crystal & space group & system & functional & remark & result & experiment \\
\hline
Y6FeSn2 & P-62m & (10-10) surface, 13.9 Å film & HSE06 & - & total magnetic moment per atom 0.12 μ_B/atom & - \\
Ga₆P₅Sb & Cm, #8 & lead substituting for gallium (site 1 of 4), 1 in 18 & PBEsol & - & substitution energy 1.53 eV & - \\
TiNb₂HfO₈ & Pm, #6 & nitrogen substituting for oxygen (site 4 of 8), 1 in 16 & r2SCAN & doubtful & substitution energy 2.34 eV & - \\
FeCo2Ga & Fm-3m & - & PBEsol & - & cell parameter a 5.637 Å & a = 5.737 Å (L2_1) \\
InZn₃Y₄ & R3̄m, #166 & neutral zinc vacancy (8-fold site), 32-atom cell & r2SCAN & - & mean radial displacement of the defect's first coordination shell (positive outward) -0.025 Å; displacement d_max of the most displaced host atom 0.073 Å & - \\
GaAu₅Sc₆ & C2/m, #12 & neutral nitrogen in an interstitial position, 36-atom cell & PBEsol & - & near-Fermi-level density of states (DOS, window half-width ≈ 0.4 eV) 0.737 states/eV per atom & - \\
Zn₂MgO₃ & P3̄m1, #164 & (112̄0) facet, 7.5 Å film & PBEsol & - & calculated direct band gap 0.534 eV & Zn2MgO3 (alloy, P63mc): band gap = 3.99 eV (film, optical transmission) \\
BeAg2SiS4 & I-4 & In substituting for Si, 1 in 5 & LDA & - & calculated maximum bandgap in the neighbourhood of the Fermi energy 1.806 eV; calculated occupied-unoccupied gap 0.000 eV & - \\
InAg₂MgF₇ weberite & - & mercury substituting for indium, 1 in 4 & HSE06 & - & calculated maximum bandgap in the neighbourhood of the Fermi energy 2.661 eV; calculated occupied-unoccupied gap 0.194 eV; total magnetization of the cell 1 μB; largest local magnetic moment (spin contribution) 0.537 μB & - \\
Re₃TaS₄Te₄ & R3m, #160 & arsenic substituting for sulfur (next to 3 Re), 1 in 16 & HSE06 & - & near-Fermi-level density of states (DOS, window half-width ≈ 0.4 eV) 0.282 states/eV per atom & - \\
RhRuTaGe & - & (100) film, about 8 Å thick & HSE06 & - & calculated band gap 0.00 eV & - \\
LaO₂ & P1̄, #2 & chlorine substituting for oxygen (site 3 of 3), 1 in 18 & LDA & doubtful: it includes the strain energy of another functional's geometry & substitution energy -0.51 eV & - \\
Sb₆S₂Te₇ & C2/m, #12 & - & HSE06 & - & heat of formation -0.12 eV/atom & - \\
Au₂InSb & Pmmn, #59 & (100) facet, 4.3 Å film & PBEsol & - & surface energy 0.71 J/m2 & - \\
AlRhIrMg & F4̄3m, #216 & neutral aluminum vacancy, 32-atom cell & r2SCAN & - & near-Fermi-level density of states (DOS, window half-width ≈ 0.4 eV) 0.419 states/eV per atom & - \\
ZrNiSi2 & Cmcm & (100) surface, 9.2 Å film & HSE06 & - & near-Fermi-level density of states (DOS, window half-width ≈ 0.2 eV) 0.368 states/eV per atom & - \\